Computed values

B3LYP gives Y<sub>2</sub>ScAlO<sub>6</sub> (#187) a calculated band gap of 5.14 eV. PBE predicts that Na<sub>4</sub>TeO<sub>5</sub> (#2) (16 GPa) has a calculated band gap of 2.67 eV. PBE predicts that ordered Cd<sub>0.5</sub>Zn<sub>0.5</sub>S (#156) (ordered, space group P3m1, 12% unlike pairs) has a calculated band gap of 1.18 eV. HSE06@PBE predicts that β-Ge3N4 (P63/m) (+3% biaxial strain in the (0001) plane) has a calculated band gap of 2.79 eV. PBE+D3 gives LiAsSe<sub>2</sub> (#9) a calculated band gap of 0.69 eV. Experimentally, it has a band gap of 1.11 eV (powder). HSE06@PBE predicts that Cd<sub>3</sub>SeTe<sub>2</sub> (#156) (1.5 GPa) has a calculated band gap of 1.12 eV. GW (G0W0 from PBE) predicts that LiPF<sub>6</sub> (#148) has a calculated band gap of 12.99 eV. HSE06@PBE gives CsAg<sub>3</sub>O<sub>2</sub> (#164) ((0001) in-plane biaxial strain of -1.6%) a calculated band gap of 2.52 eV. HSE06+D3(BJ) gives 2H-CuGaO<sub>2</sub> a calculated band gap of 2.22 eV. Experimentally, CuGaO2 (delafossite) has an optical gap of 3.6 eV (direct absorption edge). PBE predicts that SnSiGe2 (P-4m2) (+1.5% biaxial strain in the (100) plane) has a calculated band gap of 0.00 eV. GW (G0W0 from PBEsol) predicts that cubic SrTiO3 (Pm-3m) has a calculated band gap of 3.37 eV. Measurements on it find a band gap of 3.2 eV (cubic perovskite). RPBE gives magnesite (MgCO3) (R-3c) a calculated band gap of 5.08 eV. HSE06@PBE gives an ultrathin sheet of PtTe<sub>2</sub> (in-plane strain: +4%, biaxial) a calculated band gap of 0.90 eV. LDA predicts that CsSnI<sub>2</sub>Br perovskite (#123) (remark: doubtful: the gap is so narrow that the bands may be crossed or inverted) has a calculated band gap of 0.12 eV. In experiments on CsSnI2Br (phase not stated), the optical gap is 1.37 eV (Tauc plot). HSE06@PBE gives HfZr3O8 (Pmm2) (+1% biaxial strain in the (010) plane) a calculated band gap of 6.14 eV. LDA gives NbWS<sub>4</sub> (#187) (+1% biaxial strain in (0001), no Poisson relaxation) a calculated band gap of 0.00 eV.